Calculated properties

rhombohedral perovskite LaAlO3 / LDA / lattice constant a: 5.309 Å / c-axis lattice parameter: 12.95 Å / crystallographic density D_x: 6.741 g/cc / average distance from each atom to its closest neighbor: 2.002 Å / minimum first-shell coordination distance d_min of La: 2.483 Å / longest La bond length in the first coordination shell: 2.827 Å; vs experimental value: a = 3.79 Å (pseudo-cubic perovskite, single crystal, pseudo-cubic lattice parameter), density 6.532 g/cm³ (perovskite, from unit-cell volume)
spinel Mg2SiO4 / GGA-PBEsol / lattice constant a: 8.098 Å / crystallographic density D_x: 3.519 g/cc / average distance from each atom to its closest neighbor: 1.791 Å / minimum first-shell coordination distance d_min of Mg: 2.068 Å / longest Mg bond length in the first coordination shell: 2.068 Å; vs experimental value: a = 8.06 Å (γ (spinel)), density 3549 kg/m³ (spinel)
RuCo (No. 156) / GGA-PBEsol / lattice constant a: 2.614 Å / c-axis lattice parameter: 16.14 Å / crystallographic density D_x: 11.13 g/cc / average distance from each atom to its closest neighbor: 2.497 Å
delafossite AgTaN2 / r²SCAN / lattice constant a: 3.142 Å / c-axis lattice parameter: 18.90 Å / crystallographic density D_x: 9.764 g/cc / average distance from each atom to its closest neighbor: 2.098 Å / minimum first-shell coordination distance d_min of Ag: 2.098 Å / longest Ag bond length in the first coordination shell: 2.098 Å; vs experimental value: a = 3.141, c = 18.81 Å (powder)
Eu2PtNi4B3 (No. 127) / PBE+U / lattice constant a: 8.589 Å / c-axis lattice parameter: 4.179 Å
Ta3NbN4 (P3m1) / r²SCAN / lattice constant a: 3.148 Å / c-axis lattice parameter: 12.15 Å / crystallographic density D_x: 11.02 g/cc / average distance from each atom to its closest neighbor: 1.970 Å
InGaSSe (No. 187) / PBE+D3(BJ) / lattice constant a: 3.808 Å / c-axis lattice parameter: 16.13 Å / crystallographic density D_x: 4.848 g/cc / average distance from each atom to its closest neighbor: 2.511 Å / minimum first-shell coordination distance d_min of Ga: 2.414 Å / longest Ga bond length in the first coordination shell: 2.461 Å
ScInO3 (No. 148) / LDA / lattice constant a: 5.361 Å / c-axis lattice parameter: 14.19 Å / crystallographic density D_x: 5.860 g/cc / average distance from each atom to its closest neighbor: 2.053 Å
Si4Ge3Sn (No. 8), +1.6% [010] uniaxial strain / GGA-PBE / lattice constant a: 13.39 Å / b: 4.101 Å / c-axis lattice parameter: 6.986 Å / crystallographic density D_x: 3.948 g/cc / average distance from each atom to its closest neighbor: 2.436 Å / minimum first-shell coordination distance d_min of Ge: 2.399 Å
In2GaAlN4 (No. 6), -1% [001] uniaxial strain / GGA-PBEsol / lattice constant a: 5.484 Å / b: 3.343 Å / c-axis lattice parameter: 5.710 Å / crystallographic density D_x: 6.065 g/cc / average distance from each atom to its closest neighbor: 1.962 Å / minimum first-shell coordination distance d_min of Ga: 1.920 Å
CrTaNbC3 (No. 38), spin polarisation off / GGA-PBEsol / lattice constant a: 4.348 Å / b: 4.354 Å / c-axis lattice parameter: 12.97 Å / crystallographic density D_x: 9.789 g/cc / average distance from each atom to its closest neighbor: 2.104 Å
GaBNP (No. 187) / PBE+D3(BJ) / lattice constant a: 3.199 Å / c-axis lattice parameter: 6.715 Å / crystallographic density D_x: 3.502 g/cc / average distance from each atom to its closest neighbor: 1.847 Å / minimum first-shell coordination distance d_min of P: 1.847 Å / longest P bond length in the first coordination shell: 1.847 Å
Dy2Fe15Co2C (No. 12) / GGA-PBE / lattice constant a: 9.598 Å / b: 8.527 Å / c-axis lattice parameter: 6.379 Å / ∠(a, c) of the conventional cell: 99.30 °
Cd2SeTe (No. 31) / r²SCAN / lattice constant a: 4.487 Å / b: 7.773 Å / c-axis lattice parameter: 7.331 Å / crystallographic density D_x: 5.603 g/cc / average distance from each atom to its closest neighbor: 2.702 Å / minimum first-shell coordination distance d_min of Te: 2.810 Å
MnFeCo2 (No. 44), under biaxial strain of -1.2% in the (001) plane / GGA-PBEsol / lattice constant a: 2.758 Å / b: 3.911 Å / c-axis lattice parameter: 8.064 Å / crystallographic density D_x: 8.732 g/cc / average distance from each atom to its closest neighbor: 2.393 Å / minimum first-shell coordination distance d_min of Fe: 2.393 Å
Eu2HfTiO6 (No. 225) / PBE+U / lattice constant a: 8.076 Å
cubic TiC / GGA-PBEsol / lattice constant a: 4.293 Å / crystallographic density D_x: 5.026 g/cc / average distance from each atom to its closest neighbor: 2.147 Å; vs experimental value: a = 4.33 Å (NaCl type, powder, ball-milled 5 h, nominal composition Ti55C45, XRD), density 4.94 g/cm³ (fcc)
Nb3MoN4 (No. 25), +1.5% [010] uniaxial strain / r²SCAN / lattice constant a: 2.931 Å / b: 5.802 Å / c-axis lattice parameter: 5.059 Å / crystallographic density D_x: 8.312 g/cc / average distance from each atom to its closest neighbor: 2.218 Å / minimum first-shell coordination distance d_min of N: 2.210 Å
GeSiO4 (No. 65), under biaxial strain of -1.5% in the (001) plane / GGA-PBEsol / lattice constant a: 5.971 Å / b: 6.037 Å / c-axis lattice parameter: 2.810 Å / crystallographic density D_x: 5.399 g/cc / average distance from each atom to its closest neighbor: 1.795 Å / minimum first-shell coordination distance d_min of Si: 1.767 Å
LiYCrO4 (No. 14) / PBE+U / lattice constant a: 5.708 Å / b: 6.173 Å / c-axis lattice parameter: 11.25 Å / ∠(a, c) of the conventional cell: 113.5 °
FePd (R-3m), -1% biaxial strain in the (0001) plane / GGA-PBEsol / lattice constant a: 2.653 Å / c-axis lattice parameter: 12.97 Å / crystallographic density D_x: 10.22 g/cc / average distance from each atom to its closest neighbor: 2.650 Å / minimum first-shell coordination distance d_min of Pd: 2.650 Å / longest Pd bond length in the first coordination shell: 2.653 Å
VN (No. 194), under biaxial strain of -0.5% in the (0001) plane / GGA-PBEsol / lattice constant a: 2.729 Å / c-axis lattice parameter: 5.116 Å / crystallographic density D_x: 6.535 g/cc / average distance from each atom to its closest neighbor: 2.030 Å / minimum first-shell coordination distance d_min of V: 2.030 Å / longest V bond length in the first coordination shell: 2.030 Å; vs experimental value: unstrained VN (NaCl type, Fm-3m): density 6.102 g/cm³ (X-ray density)
Sr3ZrTi2O9 (No. 123), under biaxial strain of -1% in the (110) plane / r²SCAN / lattice constant a: 4.005 Å / c-axis lattice parameter: 11.82 Å / crystallographic density D_x: 5.203 g/cc / average distance from each atom to its closest neighbor: 2.120 Å / minimum first-shell coordination distance d_min of Ti: 1.900 Å / longest Ti bond length in the first coordination shell: 2.002 Å
GeSi5N8 (No. 82), under biaxial strain of -1.5% in the (001) plane / GGA-PBE / lattice constant a: 6.438 Å / c-axis lattice parameter: 6.691 Å / crystallographic density D_x: 3.893 g/cc / average distance from each atom to its closest neighbor: 1.749 Å / minimum first-shell coordination distance d_min of N: 1.731 Å / longest N bond length in the first coordination shell: 1.840 Å